CdZn4S4Te [R3m] by r²SCAN (remark: doubtful) → isotropic average of the lattice thermal conductivity tensor at room temperature 8.160 W/m-K, κ$_L$,c(300 K) 5.529 W/m-K, directionally averaged lattice thermal conductivity at room temperature without isotope scattering 8.470 W/m-K
orthorhombic In$_2$Al$_2$NP$_3$ [Amm2] by PBEsol (remark: without LO-TO splitting) → highest Γ-point phonon frequency 587 cm⁻¹
orthorhombic CdZn$_3$S$_2$Se$_2$ [Amm2] by WC → hole effective mass m$_h$* harmonically averaged over directions 0.278 m0
hexagonal MgZnSn [P6$_3$mc] by MS1 (remark: doubtful: it includes the strain energy of another functional's geometry) → heat of formation -0.11 eV/atom
tetragonal Au$_4$SnSb [P4mm] by LDA → heat of formation -0.06 eV/atom
WSeTe [P-3m1] by r²SCAN+rVV10 → volume per atom 23.3 Å3/atom
Pt3GeSi2 [Cm], on the lattice of Pt3PdSi2 by r²SCAN+rVV10 → D(E) averaged from about 0.2 eV below to about 0.2 eV above E$_F$ 0.338 states/eV per atom
rhombohedral CdHg$_3$ZnSe$_5$ [R3m] by Stillinger-Weber (force field) (remark: without LO-TO splitting) → highest Γ-point phonon frequency 309 cm⁻¹
trigonal ordered Sn$_{0.25}$Ge$_{1.75}$C [P3m1], uniaxial [11$\bar{2}$0] strain of -0.5% by r²SCAN → mean strain normal to the load axis 0.114 %
tetragonal Nb$_3$TiCN$_3$ [P4mm] by HSE06 (remark: doubtful: it includes the strain energy of another functional's geometry) → heat of formation -1.13 eV/atom
cubic LuIr$_2$ [Fd$\bar{3}$m] by r²SCAN → unit-cell parameter a 7.463 Å, density ρ 17.88 g/cm^3, mean distance to the closest neighbouring atom 2.790 Å [experiment: a = 7.453 Å (diffraction)]
monoclinic BiSbGeO$_5$ [Cm], uniaxial [001] strain of +0.8% by r²SCAN → longest Ge bond length in the first coordination shell 1.796 Å, mean strain normal to the load axis -0.138 %
trigonal ScInW$_2$O$_8$ [P$\bar{3}$m1], under 4 GPa by PBEsol (remark: without LO-TO splitting) → highest Γ-point phonon frequency 1023 cm⁻¹
monoclinic Ag$_2$CdSiSe$_3$Te [Cm] by r²SCAN → heat of formation -0.38 eV/atom
rhombohedral VRuCoSi$_3$ [R3m], (0001) in-plane biaxial strain of +1% by r²SCAN (remark: without LO-TO splitting) → highest Γ-point phonon frequency 368 cm⁻¹
monoclinic HfZrS$_3$Te [Cm] by r²SCAN+SOC (remark: doubtful: it includes the strain energy of another functional's geometry) → heat of formation -1.61 eV/atom